Calculated properties

TiNb2Mo3 (P4/mmm), (110) surface, 9.0 Å film; hybrid DFT (HSE06); work function 4.6 eV
NiAl intermetallic (P3m1, No. 156), (11-20)-oriented surface, 4.1 Å thick film; DFT (PBEsol); work function 4.4 eV; vs experiment: NiAl (CsCl structure (B2), Pm-3m): work function = 4.81 eV ((110) face, photoemission low-energy cutoff)
Sc5SnBi4 intermetallic (I4/m, No. 87), (110)-oriented surface, 13.2 Å thick film; r2SCAN+SOC; work function 4.3 eV
Au5Cu4Ga2 (C2/m), (001) surface, 9.6 Å film; DFT (PBEsol); work function 4.7 eV
Ca4PtAu intermetallic, film, in (001) orientation,, thickness t ≈ 11 Å (ordered-cell indices); DFT (r2SCAN); work function 2.9 eV
titanium vanadium nitride TiVN (P3m1, No. 156), (11-20)-oriented surface, 8.7 Å thick film; EV93; work function 2.9 eV
ordered Hf0.5Ti0.5C, film, in (100) orientation,, slab thickness ca. 10 Å, Miller indices {110} in the underlying cubic lattice, Cr substitution at the outermost Ti positions; hybrid DFT (HSE06); work function 3.9 eV
nickel gold antimonide NiAu2Sb6 (P-31m, No. 162), (11-20)-oriented surface, 10.2 Å thick film; DFT (r2SCAN); work function 4.7 eV
ScAu2AgGa2 intermetallic (P-3m1, No. 164), (11-20)-oriented surface, 6.7 Å thick film; hybrid DFT (HSE06); work function 4.6 eV
Ir2Rh (P-3m1), (0001) surface, 13.2 Å film; DFT (r2SCAN); work function 5.5 eV
Hf5MnRh4 intermetallic (P4/mmm, No. 123), (101)-oriented surface, 9.4 Å thick film; DFT (r2SCAN); work function 3.7 eV
InBi intermetallic (P4/nmm, No. 129), (101)-oriented surface, 13.8 Å thick film; HSE12+SOC; work function 4.0 eV
LaScAgGa intermetallic (F-43m, No. 216), (110)-oriented surface, 7.6 Å thick film; DFT (PBEsol); work function 3.3 eV
tantalum aluminum boride TaAlB (Cmcm, No. 63), (100)-oriented surface, 9.9 Å thick film; hybrid DFT (HSE06); work function 4.5 eV
tantalum niobium carbide TaNb2C3 (P4/nmm, No. 129), (100)-oriented surface, 9.4 Å thick film; DFT (PBEsol); work function 3.9 eV
TaAl6 intermetallic (I4/mmm, No. 139), (101)-oriented surface, 8.4 Å thick film; DFT (r2SCAN); work function 4.0 eV